Calculated properties

* Sc(CN₂)F (No. 10): r2SCAN meta-GGA computed band gap 3.1 eV
* lanthanum orthotantalate (No. 15): r2SCAN meta-GGA bulk modulus 137 GPa
* Tl₂WBr₆ (No. 87): r2SCAN+rVV10 largest atomic moment 1.27 μB, magnetisation 0.00 T, lead of parallel spins over the best other order -8 meV per magnetic atom
* K₃Sr₂IrO₆ (No. 12): r2SCAN meta-GGA volume 16 Å³/atom
* perchlorate of potash (No. 180): r2SCAN meta-GGA formation energy -0.7 eV/atom [experimental value: KClO4 (Pnma): formation enthalpy = -432.75 kJ/mol (298 K)]
* Ti3VCo2B4 (Cmmm): r2SCAN meta-GGA largest atomic moment 1.58 μB, magnetisation 0.34 T, size of the spin polarisation at Fermi level 58 %, lead of parallel spins over the best other order 6 meV per magnetic atom
* dilithium tungstate (No. 82): r2SCAN meta-GGA computed least direct gap 5.51 eV
* scandium monoarsenide (No. 216): HSE06 hybrid DFT magnetic moment 0.0 μB/atom
* Gd₈O₅N₄H₂ (No. 160): r2SCAN meta-GGA (remark: the magnetic order is undecided) largest atomic moment 6.92 μB, magnetisation 0.00 T, lead of parallel spins over the best other order -1 meV per magnetic atom
* Tl₆TeO₁₂ (No. 148): r2SCAN meta-GGA computed least direct gap 0.07 eV
* Ca₅La₂N₁₀ (No. 12): r2SCAN meta-GGA magnetic moment 0.0 μB/atom
* Ba₃P₁₄ (No. 2): r2SCAN+rVV10 volume 26 Å³/atom [experimental value: Ba3P14 (P21/c): volume = 24.94 Å³/atom (diffraction)]
* Cs₃AlO₃ (No. 12): HSE06 hybrid DFT computed band gap 4.2 eV
* usovite-type Ba₂CaCuCr₂F₁₄: r2SCAN+U density 4.60 g/cm³, energy above competing phases -3 meV/atom
* LiMn₄AsTe₃ (No. 59): r2SCAN+rVV10 largest atomic moment 4.14 μB, magnetisation 0.00 T, size of the spin polarisation at Fermi level 0.0 %, lead of parallel spins over the best other order -295 meV per magnetic atom
* uranium monoarsenide (No. 194): GGA-PBE formation energy -0.5 eV/atom [experimental value: UAs (Fm-3m): formation enthalpy = -1.2142 eV/atom (298 K)]
* CsLuS₂ (No. 122): HSE06 hybrid DFT formation energy -1.8 eV/atom
* thallium gallium ditelluride (No. 62): r2SCAN meta-GGA magnetic moment 0.0 μB/atom
* ZnHfS₃ (No. 156): r2SCAN+rVV10 density 5.22 g/cm³, energy above competing phases 121 meV/atom, cohesive energy 4.87 eV/atom
* Tl₂HfSe₃ (No. 11): GGA-PBE density 7.70 g/cm³, energy above competing phases -8 meV/atom, cohesive energy 3.94 eV/atom
* InSnBr3 (Cmcm): r2SCAN+rVV10 magnetic moment 0.0 μB/atom
* vacancy-ordered double perovskite cesium hexabromozirconate (No. 225): HSE06 hybrid DFT computed least direct gap 3.86 eV [experimental value: Cs2ZrBr6 (Fm-3m): optical gap = 3.76 eV (nanostructure, UV-visible absorption onset)]
* BaCoAs (No. 194): GGA-PBE largest atomic moment 1.17 μB, magnetisation 0.21 T, size of the spin polarisation at Fermi level 64 %, lead of parallel spins over the best other order 11 meV per magnetic atom
* (1 1 1) L12 LaTl₃ surface: r2SCAN meta-GGA surface energy 0.6 J/m2
* cubic distrontium silicide (No. 225): DD-RSH-CAM with spin-orbit coupling computed band gap 0.8 eV
* barium vanadium trisulfide (No. 22): r2SCAN meta-GGA volume 24 Å³/atom [experimental value: BaVS3 (P63/mmc): volume = 22.06 Å³/atom (diffraction)]
* LiMgBO3 (P-1): r2SCAN meta-GGA volume 9 Å³/atom
* lithium platinate (No. 12): GGA-PBE density 7.40 g/cm³, energy above competing phases -131 meV/atom, cohesive energy 4.36 eV/atom
* CsNa2Sb (Fm-3m): r2SCAN meta-GGA volume 33 Å³/atom
* BaNiTeO₆ (No. 149), element: Li: derived from the filling of voids (a learned potential's choice of filling) capacity on filling it with Li 63 mAh/g
* Sr₂MgP₂ (No. 14): r2SCAN+rVV10 magnetic moment 0.0 μB/atom
* CdNi(CN)₂ (No. 157): r2SCAN meta-GGA magnetic moment 0.0 μB/atom